DFT results

Experimentally, TlInS2 (R-3m) has a volume of 23.39 Å³/atom (diffraction). At the RPBE level, the thallium indium sulfide TlInS₂ in No. 166 shows a mean atomic volume of 26 Å3/atom.
According to PBE, ordered Mg₀.₅Zn₀.₅Se in No. 156 (ordering with P3m1 symmetry, 38% of pairs unlike) has a mean atomic volume of 25 Å3/atom.
Experiment gives unstrained GaCuSe2 (I-42d) a volume of 21.76 Å³/atom (293 K, diffraction). According to MACE-MPA-0 (machine-learned potential), chalcopyrite GaCuSe₂ (uniaxial [110] strain of +1%) has a mean atomic volume of 23 Å3/atom.
According to PBEsol, Hf3NbO8 in I-42m (-1.5% uniaxial strain along [001]) has a mean atomic volume of 11 Å3/atom.
According to MACE-MPA-0 (machine-learned potential), Cd6S5Se in Cm (+2% biaxial strain in the (001) plane) has a mean atomic volume of 27 Å3/atom.
As measured, ZnS (F-43m) has a volume of 20.51 Å³/atom (diffraction). According to Stillinger-Weber (force field), sphalerite (ZnS) has a mean atomic volume of 20 Å3/atom.
At the MACE-MPA-0 (machine-learned potential) level, the scandium lead tantalum oxide ScPb₂TaO₆ in No. 25 (biaxially strained by -1% in the (001) plane) shows a mean atomic volume of 14 Å3/atom.
According to SevenNet-l3i5 (machine-learned potential), the cobalt iron nitride CoFe₇N₂ in No. 123 has a mean atomic volume of 10 Å3/atom.
According to r2SCAN, ordered Ga₂P₀.₅Sb₀.₅Bi in No. 121 has a mean atomic volume of 28 Å3/atom.
According to vdW-DF-cx, ordered Hf₀.₅Zr₀.₅O₂ in No. 65 has a mean atomic volume of 13 Å3/atom.
According to revPBE, AlTi₆SiC₄ in No. 187 has a mean atomic volume of 13 Å3/atom.
According to r2SCAN, HfGeSi₂O₈ in No. 156 has a mean atomic volume of 21 Å3/atom.